| Compound | Symmetry | Case | Method | Remark | Result | measured |
|---|---|---|---|---|---|---|
| α-CuGaO2 | - | Re_Ga, 14.3% Re-doped | PBEsol | doubtful | calculated largest energy gap near the Fermi level 0.346 eV | undoped CuGaO2 (R-3m): band gap = 2.55 eV (powder, optical absorption) |
| rhombohedral LaZnSbO | R-3m, rhombohedral | neutral Vac_O, cell size N_atoms = 32 | SOGGA11-X | - | calculated largest energy gap near the Fermi level 1.846 eV; calculated energy gap between occupied and unoccupied states 1.846 eV | - |
| rhombohedral WMoS3Te | R3m, rhombohedral | - | r2SCAN+D3(BJ) | - | calculated largest energy gap near the Fermi level 0.484 eV; calculated energy gap between occupied and unoccupied states 0.484 eV | - |
| PbSnS2 | C2/m | neutral S vacancy (site 4 of 4), 48-atom cell | HSE06 | - | calculated largest energy gap near the Fermi level 0.280 eV | undoped PbSnS2 (Pnma): optical gap = 1.05 eV |
| wurtzite GaP | P63mc | - | HSE06 | - | calculated largest energy gap near the Fermi level 2.136 eV; calculated energy gap between occupied and unoccupied states 2.136 eV | GaP (wurtzite, P63mc): band gap = 2.13 eV (nanostructure, 4 K) |
| orthorhombic In4Se3S | Imm2, orthorhombic | neutral In_i, cell size N_atoms = 32 | EV93 | doubtful: the cells may differ in a second way, such as a distortion that only some of them made, so their differences needn't come from the stated change | calculated largest energy gap near the Fermi level 0.801 eV | - |
| trigonal BaCu2SnS4 (barium copper tin sulfide) | P3121, trigonal | - | HSE06 | - | calculated largest energy gap near the Fermi level 1.651 eV; calculated energy gap between occupied and unoccupied states 1.651 eV | band gap = 1.96 eV (powder, 295 K, diffuse reflectance) |
| Bi2S2Se | - | neutral Bi_S in a sheet, cell size N_atoms = 35 | HSE06 | - | calculated largest energy gap near the Fermi level 0.917 eV; calculated energy gap between occupied and unoccupied states 0.231 eV; total magnetization of the cell 1 Bohr magnetons; highest spin magnetic moment among all atomic sites 0.303 Bohr magnetons | - |
| rhombohedral SrCaY4S8 (strontium calcium yttrium sulfide) | R3m, rhombohedral | neutral S_i, cell size N_atoms = 28 | r2SCAN | - | calculated largest energy gap near the Fermi level 2.494 eV; calculated energy gap between occupied and unoccupied states 2.494 eV | - |
| rhombohedral AgTaO3 (silver tantalum oxide) | R-3c, rhombohedral | Zr_Ta, site fraction 1/8 | PBEsol | - | calculated largest energy gap near the Fermi level 1.791 eV; calculated energy gap between occupied and unoccupied states 0.000 eV | - |
| rhombohedral YCuSTe | R-3m, rhombohedral | Ag_Cu, 25% Ag-doped | HSE06 | - | calculated largest energy gap near the Fermi level 2.013 eV; calculated energy gap between occupied and unoccupied states 2.013 eV | - |
| hexagonal Na2TaVSe4 (sodium tantalum vanadium selenide) | P-6m2, hexagonal | I_Se (3-fold site), site fraction 1/16 | HSE06 | doubtful | calculated largest energy gap near the Fermi level 0.375 eV; calculated energy gap between occupied and unoccupied states 0.375 eV; total magnetization of the cell 5 Bohr magnetons; highest spin magnetic moment among all atomic sites 2.156 Bohr magnetons | - |
| tetragonal Y2ScAlN4 (yttrium scandium aluminum nitride) | I-4, tetragonal | Ge_Al, site fraction 1/4 | HSE06 | - | calculated largest energy gap near the Fermi level 3.010 eV; calculated energy gap between occupied and unoccupied states 0.000 eV | - |
| monoclinic In7AlP4As4 | Pm, monoclinic | neutral Vac_In (site 5 of 7), cell size N_atoms = 32 | HSE06 | - | calculated largest energy gap near the Fermi level 0.823 eV | - |
| orthorhombic NaAuO2 (sodium gold oxide) | Cmcm, orthorhombic | - | HSE06 | - | calculated largest energy gap near the Fermi level 2.783 eV; calculated energy gap between occupied and unoccupied states 2.783 eV | - |
| monoclinic Ga2AlAs3 (gallium aluminum arsenide) | P21, monoclinic | - | HSE06 | - | calculated largest energy gap near the Fermi level 1.857 eV; calculated energy gap between occupied and unoccupied states 1.857 eV | - |
| monoclinic PbCdSn2S4 (lead cadmium tin sulfide) | Pm, monoclinic | - | HSE06 | doubtful: the k-points may have missed a band edge, or a crossing of bands | calculated largest energy gap near the Fermi level 0.602 eV; calculated energy gap between occupied and unoccupied states 0.602 eV | - |
| Ga5Al3As7Sb | Pm | - | HSE03 | - | calculated largest energy gap near the Fermi level 0.949 eV; calculated energy gap between occupied and unoccupied states 0.949 eV | - |
| monoclinic Cu2Al2S3Te | C2, monoclinic | I_S (site 1 of 2), site fraction 1/12 | HSE06 | - | calculated largest energy gap near the Fermi level 1.204 eV; calculated energy gap between occupied and unoccupied states 0.000 eV | - |
| tetragonal MgTl2SiTe4 | I-42m, tetragonal | neutral Vac_Si, cell size N_atoms = 32 | DD-PBE0 | - | calculated largest energy gap near the Fermi level 0.820 eV; calculated energy gap between occupied and unoccupied states 0.820 eV | - |
| tetragonal Pb3O4 (lead oxide) | P42/mbc, tetragonal | As_O (site 2 of 2), site fraction 1/16 | r2SCAN | - | calculated largest energy gap near the Fermi level 0.506 eV; calculated energy gap between occupied and unoccupied states 0.506 eV | undoped Pb3O4 (red lead, P42/mbc): band gap = 2.14 eV |
| chalcopyrite CuAlTe2 | - | - | HSE06 | - | calculated largest energy gap near the Fermi level 2.174 eV; calculated energy gap between occupied and unoccupied states 2.174 eV | band gap = 2.06 eV (approximate) |
| monoclinic In4Al3P2As5 | Cm, monoclinic | Si_As (site 1 of 5), site fraction 1/15 | HSE06 | - | calculated largest energy gap near the Fermi level 1.201 eV; calculated energy gap between occupied and unoccupied states 0.000 eV | - |
| tetragonal ReOCl4 | I4, tetragonal | - | GW (G₀W₀@r2SCAN) | - | calculated largest energy gap near the Fermi level 2.129 eV; calculated energy gap between occupied and unoccupied states 2.129 eV | - |
| trigonal Pb3TiSn2O9 (lead titanium tin oxide) | P3m1, trigonal | - | HSE06 | - | calculated largest energy gap near the Fermi level 3.880 eV; calculated energy gap between occupied and unoccupied states 3.880 eV | - |
| scheelite-type LuPO4 | - | neutral Vac_O, cell size N_atoms = 24 | HSE06 | - | calculated largest energy gap near the Fermi level 5.469 eV; calculated energy gap between occupied and unoccupied states 5.469 eV | undoped LuPO4 (I41/amd): band gap = 8.3 eV |
| orthorhombic La2OS2 | Ibam, orthorhombic | neutral Vac_S, cell size N_atoms = 30 | DSH | doubtful: the moment doesn't fit the electron count, so bands are partly filled on this k-mesh | calculated largest energy gap near the Fermi level 1.940 eV; calculated energy gap between occupied and unoccupied states 0.000 eV; total magnetization of the cell 1.5 Bohr magnetons; highest spin magnetic moment among all atomic sites 0.079 Bohr magnetons | - |
| orthorhombic AgAlO2 | - | Li_Al, site fraction 1/8 | HSE06 | - | calculated largest energy gap near the Fermi level 1.314 eV; calculated energy gap between occupied and unoccupied states 0.624 eV; total magnetization of the cell 2 Bohr magnetons; highest spin magnetic moment among all atomic sites 0.320 Bohr magnetons | undoped AgAlO2 (Pna21): band gap = 2.95 eV (powder) |
| orthorhombic Sr3SSe2 | Immm, orthorhombic | - | HSE06 | - | calculated largest energy gap near the Fermi level 3.214 eV; calculated energy gap between occupied and unoccupied states 3.214 eV | - |
| tetragonal K3MnH5 (potassium manganese hydride) | I4/mcm, tetragonal | neutral Vac_H (1-fold site), cell size N_atoms = 36 | HSE06 | not the ground state | calculated largest energy gap near the Fermi level 2.030 eV; calculated energy gap between occupied and unoccupied states 1.468 eV; total magnetization of the cell 19 Bohr magnetons; highest spin magnetic moment among all atomic sites 3.751 Bohr magnetons | - |
| Cd3Hg2Se2Te3 | Cm | V substituting for Cd (next to 4 Te), 1 in 9 | M08-SO | doubtful: the run may have ended in a false, metastable or unconverged electronic or spin state | calculated largest energy gap near the Fermi level 1.686 eV; calculated energy gap between occupied and unoccupied states 1.686 eV; total magnetization of the cell 1 Bohr magnetons; highest spin magnetic moment among all atomic sites 2.331 Bohr magnetons | - |
| rhombohedral Al7P6Sb | R3, rhombohedral | - | HSE06 | - | calculated largest energy gap near the Fermi level 2.097 eV; calculated energy gap between occupied and unoccupied states 2.097 eV | - |